Formula  Symmetry  System  Theory  Remark  Result  measured
Cs2FeBrF6  I4/mmm  -2.4% uniaxial strain along [110]  GGA-PBEsol  -  largest local magnetic moment (spin contribution) 4.045 μB; strain energy per atom 2.084 meV/atom; uniaxial stress σ (positive in tension) -1.141 GPa  -
RuO4  C2/c  -1.5% uniaxial strain along [100]  rev-vdW-DF2  -  strong-absorption edge at α = 10 × 10⁴ cm⁻¹ 2.531 eV; optical reflectance for 589 nm light 26.44 %; RI at 589 nm 3.117; extinction coefficient at 589 nm 0.000; RI at 193 nm 1.736; extinction coefficient at 193 nm 0.817  -
MnAl  P4/mmm, #123  -  GGA-PBEsol  not the ground state  magnetization M 0.0 Bohr magnetons per atom  -
Cu$_2$CaO$_3$  Pmmn, #59  -  MACE-MPA-0 (machine-learned potential)  -  atomic volume 13 Å3/atom  -
Rh$_5$V$_4$Nb  P4/mmm, #123  -  GGA-PBEsol  -  electronic density of states near the Fermi level (within about 0.2 eV) 1.055 states/eV per atom  -
Ti$_4$TaS$_6$Se$_4$  P3m1, #156  -  rev-vdW-DF2  -  computed E$_g$ 0.0 eV  -
TiV3In2Ge2  P3m1  -  r²SCAN  -  enthalpy of formation 0.1 eV per atom  -
SiSe$_2$  P-3m1, #164  +0.75% equibiaxial strain in (0001)  PBEsol+D3(BJ)  -  electron band mass 0.33 m_e  -
BTe  Fmm2, #42  under +3.38% shear between [010] and [100]  r2SCAN+rVV10  doubtful  electron band mass 0.36 m_e  -
ZrNiGe  P4/nmm  at 10 GPa  GGA-PBEsol  -  atomic volume 15 Å3/atom  -
CuPtWNb  Pmm2, #25  8 GPa  GGA-PBEsol  -  computed E$_g$ 0.0 eV  -
Ca2NiN2  C2/m  -  HSE  doubtful  computed E$_g$ 0.7 eV  -
Nb$_2$CrHfC$_4$  C2/m, #12  -  MACE-MPA-0 (machine-learned potential)  without LO-TO splitting  ω$_{max}$(Γ) 676 cm-1  -
β-cristobalite-like CO$_2$  -  -  DFT-LDA  -  atomic volume 7 Å3/atom  CO2 (Pa-3): volume = 14.82 Å³/atom (150 K, diffraction)
TaCo$_2$N$_3$  C2/m, #12  -  HSE  -  computed E$_g$ 0.0 eV  -
Ga$_2$Co$_5$Fe  I4/mmm, #139  uniaxial strain ε = +2% along [100]  GGA-PBEsol  -  electronic density of states near the Fermi level (within about 0.2 eV) 0.965 states/eV per atom; spin polarization near the Fermi level -57.69 %; largest local magnetic moment (spin contribution) 2.703 μB; strain energy per atom 2.706 meV/atom; uniaxial stress σ (positive in tension) 4.035 GPa  -